First-principles data

When PS2 (P-3m1) is calculated with LDA (VWN), the density of electronic states g(E) within roughly 0.2 eV on either side of the Fermi level is 0.353 states/eV per atom and the average electron speed at the Fermi level is 6.138 10⁵ m/s.
As measured, unstrained ZnSe0.5Te0.5 (alloy, F-43m) has a band gap of 2.12 eV. When ordered ZnSe0.5Te0.5 (Cm, No. 8) (on the lattice of Mn2SeTe) is calculated with PBEsol, the calculated energy band gap is 0.40 eV.
When intermetallic Na2Hg2CaBi2 (R-3m, No. 166) is calculated with vdW-DF-C09, the atomic volume is 28.9 Å³/atom.
We ran HSE06+D3(BJ) on ordered HfS1.5Se0.5 (R3m, No. 160) and found that its calculated energy band gap is 0.91 eV.
When intermetallic ZrZnPbAl (Pmmm, No. 47) (-1.6% biaxial strain in the (001) plane) is calculated with PET-OMAD-S (machine-learned potential), the atomic volume is 18.9 Å³/atom.
When 4H hexagonal elemental silver (-2% uniaxial strain along [0001]) is calculated with EAM (force field), the E_strain is 3.175 meV atom⁻¹ and the axial stress under uniaxial loading (tensile positive) is -2.984 GPa.
When AgCdGaTe2Se (Cc, No. 9) (+3% biaxial strain in the (100) plane) is calculated with PBEsol, the atomic volume is 30.3 Å³/atom.
As measured, unstrained WS2 (3R, R3m) has an optical gap of 2.07 eV. When 3R-WS2 (R3m) (+0.5% uniaxial strain along [1-100]) is calculated with GLLB-SC, the calculated energy band gap is 1.73 eV.
When MgSiS3 (C2/c, No. 15) is calculated with r²SCAN+rVV10 (remark: doubtful: it includes the strain energy of another functional's geometry), the formation enthalpy is -1.14 eV per atom.
When Cd6SnSiNF (F-43m, No. 216) (on the lattice of Ca6SnSiNF) is calculated with r²SCAN+SOC, the calculated energy band gap is 0.00 eV.
We ran r2SCAN on the hafnium tungsten oxide HfWO5 (C2/m, No. 12) (Cm order with 71% unlike pairs) and found that its formation enthalpy is -2.91 eV per atom.
When the copper indium germanide Cu9In2Ge (I4/mmm, No. 139) (I4/mmm order with 67% unlike pairs) is calculated with HSE06 (remark: doubtful: it includes the strain energy of another functional's geometry), the energy difference ΔE with respect to the P4/mmm ordered configuration is 10.49 meV atom⁻¹.
When intermetallic Sr2AgBi (P4/mmm, No. 123) (started as P4/mmm (form 1)) is calculated with AM05 (remark: doubtful: it includes the strain energy of another functional's geometry), the formation enthalpy is -0.50 eV per atom.
When a sheet of Sn3S4Se2 is calculated with WC, the calculated energy band gap is 0.97 eV.
When Mg4PbP2Sb2 (P4/mmm, No. 123) is calculated with r2SCAN, the atomic volume is 26.8 Å³/atom.
We ran M06-HF on the magnesium lead mercury telluride Mg2PbHg4Te7 (R3m, No. 160) and found that its calculated lowest direct bandgap is 5.481 eV.
We ran PBEsol on Nb2SbO7F (Cmmm, No. 65) (-1.5% biaxial strain in the (001) plane) and found that its atomic volume is 11.7 Å³/atom.
We ran LDA on β-lead monoxide (Pbcm, No. 57) (+1.6% uniaxial strain along [001], other dimensions held) and found that its CBM effective mass is 0.38 m0.
We ran PBEsol on MgCd3Se3Te (Pmm2, No. 25) and found that its density of electronic states g(E) within roughly 0.2 eV on either side of the Fermi level is 0.207 states/eV per atom.
Experimentally, Ca3Ga3Si2TaO14 (P321) has a volume of 12.35 Å³/atom (diffraction). We ran PBEsol on Ca3Ga3Si2TaO14 (P321) and found that its atomic volume is 12.3 Å³/atom.
When YPt2Ge2 (P4/nmm) is calculated with LDA+SOC, the density of electronic states g(E) within roughly 0.2 eV on either side of the Fermi level is 0.542 states/eV per atom.
We ran MS1 on In3Al3P2As4 (P3m1, No. 156) and found that its atomic volume is 24.9 Å³/atom.
When Sc2In2SeS5 (Cm, No. 8) is calculated with r²SCAN+D3(BJ), the formation enthalpy is -1.46 eV per atom.
When a 2D slab of molybdenum rhenium sulfide MoReS4 (+1.5% biaxial strain in its plane) is calculated with optB88-vdW, the vacuum work function is 4.66 eV.